DFT results

With DFT-HSE06, we obtain for In2 Ti1 Zn1 (P4/mmm) (remark: doubtful: differences from other cells or methods may come from unequal k-meshes, smearings or other settings) a lowest optical phonon frequency at Γ (imaginary shown as negative) of 100.2 cm⁻¹.
Calculations on pyrite-type SnO$_{2}$ (+0.5% axial strain in the [111] direction) with DFT-r2SCAN yield an E(ε) − E(0) of 0.267 meV per atom and a uniaxial stress (+ tensile, − compressive) of 1.551 GPa.
Calculations on PbS2 (Pbcn) with rev-vdW-DF2 (remark: doubtful: it includes the strain energy of another functional's geometry) yield a formation energy per atom of -0.39 eV atom⁻¹.
When unstrained TiO2 (anatase, I41/amd) is measured, the smallest direct gap is 3.98 eV (experiment quoted from earlier work). Calculations on anatase TiO2 (I41/amd) (+1.5% shear strain between [001] and [100]) with DFT-PBEsol yield a computed E$_{g}$ (direct) of 2.443 eV.
With DFT-HSE06, we obtain for IrSnTe (P21/c) a computed band-gap energy of 0.40 eV.
As measured, Al1 Nb1 O4 (C2/m) has a static permittivity of 12 (ceramic, at microwave frequency). Calculations on Al1 Nb1 O4 (I$\bar{4}$m2) (input structure in space group I$\bar{4}$m2) with DFT-r2SCAN yield a static k value of 21.8.
With BEEF-vdW, we obtain for Sn1 Ta1 V2 (Cmcm) (-2.25% (001) biaxial strain) a D(E) averaged from about 0.2 eV below to about 0.2 eV above E$_{F}$ of 0.949 states/eV per atom, an E(ε) − E(0) of 16.39 meV per atom and an average in-plane stress (tensile positive) of -7.021 GPa.
Calculations on Al3 Cu2 Ru1 (P$\bar{3}$m1) with DFT-PBEsol yield a ρλ perpendicular to the c-axis of 12.21 10⁻¹⁶ Ω m², a ρλ product along [001] of 15.11 10⁻¹⁶ Ω m², an isotropic Poisson ratio (VRH) of 0.318, a polycrystalline longitudinal sound velocity of 6.124 km/s, a polycrystalline shear wave velocity of 3.162 km/s and a Debye temperature Θ$_{D}$ from the average sound velocity of 448.5 K.
With DFT (LDA), we obtain for Co1 Ir1 Mg1 Zr1 (F$\bar{4}$3m) (+1.5% (110) biaxial strain) a D(E) averaged from about 0.2 eV below to about 0.2 eV above E$_{F}$ of 0.380 states/eV per atom and a Fermi-surface average of v$_{F}$ of 3.274 10⁵ m/s.
With mBEEF, we obtain for Al1 Cu1 Pd1 Zr1 (F$\bar{4}$3m) a computed band-gap energy of 0.00 eV.
Calculations on LaSc2InN4 (Pmmm) with DFT-PBEsol yield a computed band-gap energy of 0.00 eV.
Calculations on Zn5CdS4Te2 (Cm) with DFT-HSE06 yield a theoretical density of 4.839 g/cm3, a mean NN distance of 2.416 Å, an a of 6.985 Å, a lattice parameter b of 12.26 Å, a unit-cell parameter c of 6.985 Å and a cell angle beta (conventional cell) of 109.2 degrees.
With DFT-HSE06, we obtain for C3 S1 Se2 Y6 (C2/m) a computed E$_{g}$ (direct) of 0.833 eV.
With DFT-PBEsol, we obtain for As4 Be1 Cd1 Sn2 (I$\bar{4}$) a C$_{44}$ of 40.98 GPa, an isotropic Poisson ratio (VRH) of 0.279, a polycrystalline longitudinal sound velocity of 4.302 km/s, a polycrystalline shear wave velocity of 2.380 km/s and a Debye temperature Θ$_{D}$ from the average sound velocity of 270.6 K.
Calculations on K2 O1 (P4$_{2}$/mnm) with DFT-PBEsol yield a computed band-gap energy of 0.68 eV.
In the lab, unstrained Tl2S (R-3) shows a band gap of 1.0 eV (approximate). Calculations on Tl2S (P-3m1) (on the lattice of Tl2Se) with DFT-PBEsol (remark: doubtful: the gap is so narrow that the bands may be crossed or inverted) yield a computed E$_{g}$ (direct) of 0.210 eV.
With PET-OMat-S (machine-learned potential), we obtain for Cu2 Hg1 Se3 Sn1 Te1 (Cm) a cell volume per atom of 26.8 Å³/atom.
Calculations on Ba2 Li2 S5 Zr1 (C2/m) (-1% (001) biaxial strain) with DFT-PBEsol yield a lowest optical phonon frequency at Γ (imaginary shown as negative) of 56.90 cm⁻¹.
With DFT-HSE06, we obtain for Mo1 N3 Y1 (Cmcm) a computed band-gap energy of 1.60 eV.
Calculations on Bi1 Ir1 Te1 (P2$_{1}$3) with DFT-PBEsol yield an isotropic Poisson ratio (VRH) of 0.262, a polycrystalline longitudinal sound velocity of 4.172 km/s, a polycrystalline shear wave velocity of 2.368 km/s and a Debye temperature Θ$_{D}$ from the average sound velocity of 275.2 K.
With DFT (LDA), we obtain for F (R$\bar{3}$m) (pressure: 1 GPa) (remark: doubtful: the pseudopotential, basis or grid may have caused an error) a computed band-gap energy of 1.80 eV.
With PET-OMat-S (machine-learned potential), we obtain for ZrTi2ZnIn2 (I4/mmm) a lowest optical phonon frequency at Γ (imaginary shown as negative) of 70.23 cm⁻¹.
Calculations on Co1 Rh3 Si8 (P422) with MS2 (remark: doubtful: it includes the strain energy of another functional's geometry) yield a formation energy per atom of -0.30 eV atom⁻¹.
Calculations on As1 In5 N1 P3 (Imm2) with SevenNet-l3i5 (machine-learned potential) yield a cell volume per atom of 24.4 Å³/atom.
With HSE12, we obtain for Cd1 Lu1 O1 P1 (R$\bar{3}$m) (cell parameters taken from LuZnPO) a computed band-gap energy of 1.44 eV.
Calculations on Zn2SeS (P-4m2) (1 + 1 superlattice) with DFT-r2SCAN yield a cell volume per atom of 21.1 Å³/atom.
Experimentally, unstrained Cu1 Ni2 Sn1 (Fm-3m) has a volume of 13.05 Å³/atom (diffraction). With DFT-HSE06, we obtain for Cu1 Ni2 Sn1 (I4/mmm) (+1% (001) biaxial strain) (remark: doubtful: it relaxed to a cell whose proportions differ from the given one's by over 8%) a cell volume per atom of 13.0 Å³/atom.
With DFT-PBEsol, we obtain for Nb2 O6 Sr1 (P$\bar{3}$1m) a formation energy per atom of -2.94 eV atom⁻¹.
Calculations on Hf1 In2 N2 (R$\bar{3}$m) with r²SCAN+rVV10+SOC yield a cell volume per atom of 17.4 Å³/atom.
When LaZnAsO (P4/nmm) is measured, the band gap is 1.5 eV (tetragonal ZrCuSiAs-type, quoted from earlier work). Calculations on ZrCuSiAs-type LaZnAsO with DFT-PBEsol yield a computed E$_{g}$ (direct) of 0.454 eV.
With DFT-r2SCAN, we obtain for ordered Ag$_{2}$SnSTe$_{0.5}$Se$_{1.5}$ (P1) a formation energy per atom of -0.27 eV atom⁻¹.
With r²SCAN+rVV10, we obtain for Ge1 Sc2 Te4 (R$\bar{3}$m) a lowest optical phonon frequency at Γ (imaginary shown as negative) of 44.29 cm⁻¹.